Calculated properties

Q: What does r²SCAN give for Y4Ni2InSi4 (C2/m, monoclinic)?
A: The width of the photon-energy range with indefinite permittivity is 0.00 eV, the chroma is 4, the lightness L* is 76, the a* value is 0.00, the b* (yellowness/blueness) is 4 and the minimum plasma energy over polarizations is 1.98 eV.

Q: What does r2SCANh give for Ag2CdGeS4 (Pmn21)?
A: The calculated band-gap energy is 1.74 eV.
Measurements on Ag2CdGeS4 (Pna21) find a band gap of 2.32 eV (UV/vis/NIR diffuse reflectance).

Q: What does r²SCAN give for huntite-type praseodymium aluminum borate?
A: The G is 86 GPa and the Young's modulus E is 226 GPa.

Q: What does strained cells' stresses (r2SCAN) give for zinc-blende GaP (F-43m)?
A: The longitudinal elastic constant supplied to AMSET is 165 GPa.

Task: estimate the r2SCAN+rVV10 result for Sr3Ge2As4 (P2_1/c, monoclinic) (remark: without LO-TO splitting).
Answer: highest optical phonon frequency at Γ 281 cm⁻¹

Task: estimate the r2SCAN+U result for GdCuO2 (R-3m).
Answer: bulk modulus 121 GPa

Task: estimate the r2SCAN+rVV10 result for Zn2VO4 (Imma, orthorhombic).
Answer: heat of formation -2.09 eV per atom

Q: What does r²SCAN give for Li2PdH2 (I4/mmm, tetragonal)?
A: The r2SCAN resistivity of a square wire of width 8 nm at room temperature, including any spin-orbit correction is 26.5 micro-ohm cm, the electron transport relaxation time τtr at room temperature (Drude model, r2SCAN, incl. any SOC correction) is 42.7 fs, the phonon contribution to the electrical resistivity at 77 K (Ziman formula) is 0.79 micro-ohm cm, the ħω_p (r2SCAN, incl. any SOC correction) is 3.25 eV, the r2SCAN phonon-limited temperature coefficient of resistivity α at room temperature with any correction for spin-orbit coupling is 0.559 % per K and the maximum-to-minimum directional resistivity ratio from r2SCAN with any spin-orbit coupling correction is 18.30.

Q: What does phonons at Γ and the response to a field (r2SCAN) give for Cu2ZnSiSe4 (Pmn21)?
A: The total (electronic + ionic) dielectric constant passed to AMSET is 10.1 and the effective polar optical phonon energy is 28 meV.

Task: estimate the HSE06 result for LuMoO4 (P-1, triclinic) (temperature: 300).
Answer: HSE06 lattice thermal conductivity κ_lat in the c direction at room temperature from the phonon Boltzmann equation 5.39 W m⁻¹ K⁻¹

Task: estimate the r2SCAN+rVV10 result for the (11-1) face of ordered CdSiAs0.5P1.5 (C2, monoclinic).
Answer: surface energy σ 0.90 J m⁻²

Q: What does r²SCAN give for the (103) surface of Pr3Mo2N6 (I4/mmm)?
A: The surface energy σ is 1.35 J m⁻².

Task: estimate the r²SCAN result for Pt3Bi2Se2 (I2_13, cubic).
Answer: magnetization M 0.00 Bohr magnetons per atom

Task: estimate the r2SCAN, at 300 K with vibrations result for Ti5CN4 (R-3m, rhombohedral).
Answer: phonon-corrected volume V at room temperature from the r2SCAN meta-GGA 9.71 Å3/atom

Q: What does HSE06+D3 give for Mg2InPN4 (Pmn2_1, orthorhombic)?
A: The calculated band-gap energy is 3.47 eV.

Task: estimate the r²SCAN result for SmMnSi2 (Cmcm) (remark: 4f moments left out).
Answer: magnetization M 0.00 Bohr magnetons per atom
In experiments on it, the saturation moment per atom is 0.475 μB (powder, 4.2 K, magnetisation extrapolated to infinite field).